## Ga$_{2}$Al$_{5}$As$_{5}$Sb$_{2}$ (Cm, #8), Be$_{Al}$ defect (site 1 of 5), substitution level 1/15
PBEsol+D3(BJ) results
remark: doubtful: it includes the strain energy of another functional's geometry
energy of substitution: 0.78 eV

## InAlO3 (R32), Cd substituting for Al, 25% Cd
DFT-PBE results
total magnetic moment per cell: 1 μ_B
largest single-site spin moment (m$_{max}$): 0.120 μ_B

## ordered In$_{0.25}$Al$_{0.75}$As (I4/mmm, #139)
DFT-PBEsol results
a: 5.371 angstrom
length of lattice vector c: 10.74 angstrom

## WMoGe$_{2}$Si$_{2}$ (Amm2, #38)
MACE-MPA-0 (machine-learned potential) results
volume: 14.4 Å³/atom

## BN (Fmm2), sheet, 1 layer
DFT-r2SCAN results
calculated E$_{g}$^dir: 5.404 eV
observed: BN (hexagonal (layered), P63/mmc): smallest direct gap = 6.42 eV (film, 300 K, photocurrent excitation spectroscopy)

## indium arsenide, neutral Cu$_{i}$ defect, 32-atom cell, In-rich growth conditions
DFT-PBEsol results
formation enthalpy: 1.51 eV

## B20 manganese monosilicide (P2$_{1}$3, #198), (001) face, 4.5-Å-thick slab
DFT-PBEsol results
work function φ: 4.48 eV

## 3R-CuRhO$_{2}$
DFT-PBE results
volume: 12.1 Å³/atom
observed: volume = 11.71 Å³/atom (diffraction)

## SnSi7C8 (P3m1), In substituting for Si (site 5 of 7), 14.3% In
DFT-r2SCAN results
remark: doubtful
total magnetic moment per cell: 0.286 μ_B
largest single-site spin moment (m$_{max}$): 0.169 μ_B

## GeSb$_{2}$Se$_{2}$Te$_{2}$, I$_{Te}$ defect (3-fold site) in a sheet, substitution level 1/8
DFT-PBE results
remark: doubtful: the moment doesn't fit the electron count, so bands are partly filled on this k-mesh
calculated maximum bandgap in the neighbourhood of the Fermi energy: 0.265 eV
calculated E$_{gap}$ (HOMO-LUMO): 0.000 eV

## Ti2HfCN2 (Imm2), Nb substituting for Ti (site 2 of 2), 1 in 10
r2SCAN+rVV10 results
density of electronic states g(E) within roughly 0.4 eV on either side of the Fermi level: 0.339 states/eV per atom

## silicon, 2D sheet
DFT-PBEsol results
average in-plane Young's modulus of the sheet: 70.04 N/m

## NbW$_{2}$MoSe$_{8}$ (Pmm2, #25), neutral Nb$_{i}$ defect, supercell size: 24 atoms, reference: pure elements
PET-OMat-S (machine-learned potential) results
remark: doubtful: it includes the strain energy of another functional's geometry
formation enthalpy: 1.10 eV

## MgCdZn$_{2}$O$_{4}$ (Amm2, #38), (010) face, 7.9-Å-thick slab
DFT (LDA) results
remark: doubtful: it includes the strain energy of another functional's geometry
surface energy: 2.66 J/m2

## lithium fluoride, (001) thin film, t ≈ 10 Å, outermost Li atoms replaced with Ag
DFT (LDA) results
electron affinity χ: 5.13 eV

## antifluorite potassium telluride, I$_{Te}$ defect, substitution level 1/8
DFT-HSE06 results
remark: doubtful
total magnetic moment per cell: 1 μ_B